Computed values

Q: What does r2SCAN+rVV10 give for ZnAl$_{2}$O$_{4}$ spinel?
A: The calculated lowest direct bandgap is 4.77 eV.

Experiment gives Al5 Lu3 O12 (Ia-3d) a shear modulus of 115 GPa (single crystal, from single-crystal elastic constants) and a Young's modulus of 300 GPa (ceramic).
Task: estimate the DFT-r2SCAN result for Al5 Lu3 O12 [Ia$\bar{3}$d, #230].
Answer: modulus of rigidity (G) 116 GPa and Young's modulus E 291 GPa

Q: What does DFT-r2SCAN give for Mo1 O12 Sc6 [R$\bar{3}$, #148]?
A: The modulus of rigidity (G) is 80 GPa and the Young's modulus E is 209 GPa.

Q: What does DFT-r2SCAN give for MnPd5S [P4/mmm]?
A: The maximum atomic magnetic moment μ$_{max}$ is 4.31 μ_B, the magnetisation μ$_{0M}$ is 0.00 T, the absolute spin polarisation at the Fermi level is 0.00 % and the E(lowest non-FM order) − E(FM) is -7 meV per magnetic atom.

Task: estimate the DFT-r2SCAN result for interstitial Fe in Ca2SnO4 [Pbam] (remark: with the framework broken).
Answer: binding energy of an extra iron atom to the host lattice -3.44 eV

Q: What does the study of a molecule's splitting in DFT (r2SCAN, on a path from the gas that only a learned potential relaxed) give for the (01$\bar{1}$2) surface of La1 O2 Y1 [R$\bar{3}$m, #166] (remark: on (01−12))?
A: The r2SCAN activation energy for H$_{2}$ dissociation from the gas phase is 0 eV.

Task: estimate the DFT-r2SCAN result for Y3Mg [P63/mmc].
Answer: modulus of rigidity (G) 24 GPa and Young's modulus E 59 GPa

Task: estimate the DFT-r2SCAN result for the (001) surface of Sr4Ga3Ge [Pmm2].
Answer: r2SCAN energy change on adsorption of NH$_{3}$ without dissociation -0.66 eV

Task: estimate the DFT-r2SCAN result for Sb1 V2 [P4/nmm, #129].
Answer: crystal density 6.70 g/cm3, signed distance to the hull of all other phases (positive above) 200 meV atom⁻¹, cohesive energy (E$_{coh}$) 4.04 eV atom⁻¹ and DOS at the Fermi level 0.60 per eV per atom

Task: estimate the r2SCAN+rVV10 result for Cu2ZnSiSe2S2 [C2].
Answer: calculated E$_{gap}$ 1.61 eV

Task: estimate the DFT-r2SCAN result for Ag2InAlO4 [P-3m1].
Answer: crystal density 6.82 g/cm3, signed distance to the hull of all other phases (positive above) 96 meV atom⁻¹ and cohesive energy (E$_{coh}$) 4.50 eV atom⁻¹

Q: What does DFT-HSE06 give for O4 Pb1 Zr1 [Pnc2, #30]?
A: The calculated E$_{gap}$ is 2.94 eV.

Q: What does r2SCAN+rVV10 give for the (0001) surface of Pd3Te8 [R-3]?
A: The surface energy γ is 0.54 J/m².

Q: What does DFT-r2SCAN give for Co4OsAl [C2/m]?
A: The ΔE$_{f}$ is -0.05 eV atom⁻¹.

Task: estimate the DFT-r2SCAN result for K3 O4 Zn2 [C2/c, #15].
Answer: bulk modulus B$_{0}$ 45 GPa

Task: estimate the DFT-HSE06 result for BiZrO4 [P-1].
Answer: volume per atom 13.2 A^3/atom

Task: estimate the r2SCAN+rVV10 result for Hg1 Li2 Sn1 Te4 [I$\bar{4}$2m, #121].
Answer: magnetization M 0.00 μ_B/atom

Task: estimate the DFT-r2SCAN result for the (0 0 1) surface of As1 La3 Te3 [P2$_{1}$/m, #11] (remark: on (001), O next to La, H to La and Te, at a higher saddle than the lowest, with the bond at 1.63 Å).
Answer: energy of the H$_{2}$O dissociation transition state with the r2SCAN functional 0.108 eV

Q: What does DFT-PBEsol give for F$_{\mathrm{i}}$ in B1 Ni3 [Pnma, #62]?
A: The binding energy of an extra fluorine atom to the host lattice is -1.48 eV, the volume change on inserting one F atom is 11.1 Å^3 and the Δμ$_{tot}$ of the cell upon incorporation of a single F atom is 0.00 μ_B.

Q: What does DD-RSH-CAM with spin-orbit coupling give for Cd2ZnTe3 [Cc]?
A: The calculated DD-RSH-CAM minimum direct gap minus fundamental gap is 0.00 eV.

Task: estimate the LDA against the same mixture relaxed again result for C15 LaRu$_{2}$ [Fd$\bar{3}$m, #227] (compare: mixture).
Answer: energy above the competing phase assemblage in the local-density approximation 13 meV atom⁻¹

Task: estimate the DFT-r2SCAN result for the (3 1 1) surface of Si7 Sn1 [P$\bar{4}$3m, #215] (remark: may be polar).
Answer: surface energy γ 1.25 J/m²

Q: What does DFT-r2SCAN give for Mg3 O6 Te1 [R$\bar{3}$, #148]?
A: The ΔE$_{f}$ is -2.37 eV atom⁻¹.

Task: estimate the DFT-r2SCAN result for an isolated Cu impurity in In3 N2 Zr7 [Cmmm, #65].
Answer: solution energy of Cu relative to its pure element 0.15 eV, copper solution energy E$_{sol}$ at saturation 0.48 eV, Cu solute misfit volume ΔV -6.0 Å^3 and change in heat of solution ΔH$_{sol}$ on going from the elemental reference to saturation 0.33 eV

Q: What does r2SCAN+rVV10 give for O5 Sb5 Sc9 [P4/n, #85]?
A: The magnetization M is 0.00 μ_B/atom.

Task: estimate the r2SCAN, initial state alone result for pyrochlore Ca$_{2}$Ta$_{2}$O$_{7}$ (element: O).
Answer: average O 1s binding energy in the initial-state approximation 527.49 eV and initial-state ΔE$_{B}$ of O 1s (max − min over sites) 2.59 eV

Q: What does DFT-r2SCAN give for the (0 4 1) surface of F5 Sr1 Y1 [C2/c, #15]?
A: The surface energy γ is 0.60 J/m².

Q: What does r2SCAN+U give for Cr1 F4 Na1 [P2$_{1}$/c, #14]?
A: The bulk modulus B$_{0}$ is 50 GPa.

Q: What does DFT-r2SCAN give for BaAg2O2 [I41/amd]?
A: The crystal density is 6.90 g/cm3, the signed distance to the hull of all other phases (positive above) is 17 meV atom⁻¹ and the cohesive energy (E$_{coh}$) is 3.97 eV atom⁻¹.

Q: What does DFT-r2SCAN give for the (201) surface of FeAu [P4/mmm]?
A: The surface energy γ is 1.41 J/m².

Task: estimate the r2SCAN+rVV10 result for In6 Sr1 [P4/nbm, #125].
Answer: magnetization M 0.00 μ_B/atom

Q: What does r2SCAN+rVV10 give for Cd2 Cu1 In1 S4 [I$\bar{4}$, #82]?
A: The modulus of rigidity (G) is 21 GPa and the Young's modulus E is 56 GPa.